compound, symmetry, system, experiment, theory, remark, result
monoclinic Gd2MoO6, -, -, -, r2SCANh, the magnetic order is undecided, largest atomic moment 6.87 μB; magnetisation 0.00 T; lead of parallel spins over the best other order -1 meV per magnetic atom
orthorhombic Al2 Sc2 Si2 W3, #62, -, -, r2SCAN, -, formation energy -0.41 eV/atom
trigonal Ag1 Ni1 Sn2, #164, -, -, r2SCAN+rVV10, -, formation energy -0.09 eV/atom
triclinic Br24 Cl12 Cs12 Pb11 Zn1, #1, -, -, HSEsol, -, magnetic moment 0.00 μB/atom
Cs3BiSe3, P213, (100) surface, -, r2SCAN, -, ionization potential 3.95 eV
monoclinic C2 Ta1 Ti2, #15, -, -, LDA, -, density 8.37 g/cm³; energy above competing phases 57 meV/atom; states at Fermi level 0.43 per eV per atom
rhombohedral Cr1 F3, #167, -, -, r2SCAN+U, -, volume 11.6 Å³/atom
TiTaMo, C2/m, "(010) surface, slab: large", -, r2SCAN, -, adsorption energy of H by r2SCAN -1.15 eV; adsorption energy of N by r2SCAN -3.31 eV; adsorption energy of H less that of N by r2SCAN 2.158 eV
BaPt2SnSb, P21/m, -, -, r2SCAN, -, density 10.55 g/cm³; energy above competing phases 3 meV/atom; cohesive energy 4.74 eV/atom; states at Fermi level 0.45 per eV per atom
LiErO2, P21/c, -, -, HSE06, 4f levels left out, calculated band gap 5.81 eV
orthorhombic S1 Sc1 Se2, #63, (010) surface plane, -, r2SCAN+rVV10, -, work function 5.20 eV
cubic Rh31 W1, #221, -, -, revTPSS, -, volume 13.6 Å³/atom
HfNb2C3, C2/m, -, -, r2SCAN, -, formation energy -0.80 eV/atom
tetragonal Te4 Ti5, #87, -, -, r2SCAN+rVV10, -, shear modulus 30 GPa; Young's modulus 70 GPa
monoclinic Cu2 In2 S5 Zn1, #8, -, -, r2SCAN+rVV10, -, magnetic moment 0.00 μB/atom
BaMn2O3, Immm, (105) surface, -, r2SCAN, -, surface energy 0.97 J/m2
NaHoHf2O6, Imm2, -, -, HSE06, 4f moments left out, magnetic moment 0.00 μB/atom
triclinic Ag1 Ga1 Se5 Zn3, #1, -, -, "the study of doping limits (r2SCAN, against HSE06's band edges)", -, n-type doping limit below the conduction-band bottom 0.541 eV; p-type doping limit above the valence-band top 0.47 eV
wurtzstannite Cu2HgGeS4, -, -, Cu2HgGeS4 (I-42m): volume = 19.84 Å³/atom (diffraction), r2SCANh, -, volume 19.9 Å³/atom
Ho2GeSi, Amm2, -, -, r2SCAN, -, volume 21.6 Å³/atom
Ti11O14, C2/m, -, -, r2SCAN, the magnetic order is undecided, largest atomic moment 0.54 μB; magnetisation 0.00 T; size of the spin polarisation at Fermi level 0.00 %
hexagonal Al1 C2 Cr3, #194, -, -, r2SCAN, -, largest atomic moment 1.80 μB; magnetisation 0.42 T; size of the spin polarisation at Fermi level 8 %; lead of parallel spins over the best other order -30 meV per magnetic atom
orthorhombic Ag3 S4 Sb1, #31, point defect F_i, -, a hydrogen-like model (on r2SCAN's band mass), a hydrogen-like estimate, "defect's acceptor level, above the valence-band top 0.09 eV; defect's deepest level, from the nearer band edge 0.09 eV"
monoclinic Co1 Si2 Ta2, #12, -, -, r2SCAN, -, mean energy of a set of vacancies 1.61 eV
Sr4Pt, Cmce, -, -, r2SCAN, -, surface energy of the lowest termination of the easiest face 0.33 J/m²; work function of the lowest termination of the easiest face 2.54 eV
monoclinic Ga2 O7 Ti2, #14, -, -, "the study of doping limits (r2SCAN, against HSE06's band edges)", -, n-type doping limit below the conduction-band bottom 1.04 eV; p-type doping limit above the valence-band top 1.90 eV
B82-Zr2Al, -, (11-20) surface plane, -, RPBE, -, adsorption energy of H by RPBE -1.069 eV
Ti4NiSi, P4/mcc, -, -, r2SCAN, -, density 5.05 g/cm³; energy above competing phases 32 meV/atom; cohesive energy 5.14 eV/atom; states at Fermi level 0.80 per eV per atom
mullite-type Bi2Ga4O9, -, -, -, DD-RSH-CAM with spin-orbit coupling, -, calculated excess of the least direct gap over the band gap by DD-RSH-CAM 0.05 eV
orthorhombic Ir1 Th1, #63, -, -, "r2SCAN, from the Fermi surface", -, mean plasma frequency 5.56 eV
trigonal N2 S1 Zr2, #164, -, -, r2SCAN+rVV10, -, formation energy -2.03 eV/atom
Zr5Zn4, P63/mcm, -, -, r2SCAN, -, largest atomic moment 0.35 μB; magnetisation 0.00 T; size of the spin polarisation at Fermi level 0.00 %; lead of parallel spins over the best other order -4 meV per magnetic atom